Simulation summary

Q: What does PBEsol give for GaInN2 in No. 156?
A: The average volume per atom is 14 A^3/atom.

Task: estimate the LDA result for TiGeSi2O8 in No. 156 (under 15 GPa).
Answer: average volume per atom 18 A^3/atom

Q: What does PBE give for Mg4HgTe5 in No. 82?
A: The computed electronic band gap is 1.6 eV.

Task: estimate the LDA result for orthorhombic SiSe2 in Ibam.
Answer: average electron effective mass 0.65 m_0

Task: estimate the PBEsol result for Ta in Fm-3m.
Answer: DOS within ~0.2 eV of E_F 1.200 states/eV per atom and mean carrier speed at the Fermi energy 5.716 10⁵ m/s

Task: estimate the LDA result for V2CN in P4/mmm (-2.4% biaxial strain in the (110) plane) (remark: without LO-TO splitting).
Answer: highest Γ-point phonon frequency 709 cm^-1

Task: estimate the PBEsol result for AlTiBi2O6 in No. 87 (under 12 GPa).
Answer: average volume per atom 11 A^3/atom

Task: estimate the optB88-vdW result for SnAuZnLi in No. 216.
Answer: DOS within ~0.2 eV of E_F 0.247 states/eV per atom

Task: estimate the PBE result for WHfN2 in No. 174 (+2.4% (0001) biaxial strain, out-of-plane dimension fixed).
Answer: nearest-neighbor distance averaged over all atoms 2.133 Å, shortest W–X distance (X in the first shell) 2.047 Å and longest center-to-vertex distance in the W coordination polyhedron 2.189 Å

Q: What does PBEsol give for NbHfN2 in No. 187?
A: The average volume per atom is 11 A^3/atom.

Task: estimate the LDA result for lonsdaleite Si (uniaxial [0001] strain of +1.6%).
Answer: average volume per atom 20 A^3/atom
Experimentally, unstrained Si (Fd-3m) has a volume of 20.02 Å³/atom (300 K, diffraction).

Task: estimate the PBE result for Ru2Ge3 in No. 164.
Answer: average volume per atom 16 A^3/atom
Experiment gives Ru2Ge3 (Pbcn) a volume of 15.11 Å³/atom (diffraction).

Q: What does r²SCAN give for clinopyroxene CrNaGe2O6?
A: The largest local spin magnetic moment μ_spin is 2.880 μ_B.

Task: estimate the LDA result for NiCo2RuSi8 in No. 160 (uniaxial [1-100] strain of -3%).
Answer: DOS within ~0.4 eV of E_F 0.323 states/eV per atom

Q: What does LDA give for InGaAl2N4 in P-42m (+4.5% biaxial strain in the (100) plane)?
A: The c lattice constant is 4.715 Å, the density is 5.123 g/cm^3, the nearest-neighbor distance averaged over all atoms is 1.954 Å, the shortest Ga–X distance (X in the first shell) is 1.980 Å, the longest center-to-vertex distance in the Ga coordination polyhedron is 1.980 Å and the (100) out-of-plane strain is -5.591 %.

Q: What does PET-OMat-S (machine-learned potential) give for Ga3PAsSb in No. 44?
A: The bulk modulus B is 57 GPa.

Task: estimate the PET-OMAD-S (machine-learned potential) result for epsilon-Fe (uniaxial [11-20] strain of +3%) (remark: without LO-TO splitting).
Answer: highest Γ-point phonon frequency 303 cm^-1

Task: estimate the PBEsol result for an atomically thin sheet of GeAsSe (biaxially strained in plane by +3%).
Answer: strain energy 11.94 meV per atom and average in-plane stress σ_2D (+ tensile, − compressive) 1.483 N/m

Q: What does PBE give for GdYAs2 in R-3m?
A: The computed electronic band gap is 0.0 eV.

Q: What does PBE+D3(BJ) give for InSbSe2Te in No. 160 (remark: doubtful: the gap is so narrow that the bands may be inverted)?
A: The average electron effective mass is 0.20 m_0.

Q: What does revPBE+D3(BJ) give for BiTl in No. 221 (under 1.5 GPa)?
A: The DOS within ~0.2 eV of E_F is 0.539 states/eV per atom and the mean carrier speed at the Fermi energy is 11.79 10⁵ m/s.

Q: What does PBEsol give for RuLaBa2O6 in No. 148 (under 10 GPa)?
A: The magnetization M is 0.3 μ_B/atom.

Q: What does B3LYP give for MnCd3Te4 in No. 25?
A: The magnetization M is 0.0 μ_B/atom.

Task: estimate the GFN1-xTB (tight binding) result for Ga3P2As in No. 156 (remark: without LO-TO splitting).
Answer: highest Γ-point phonon frequency 328 cm^-1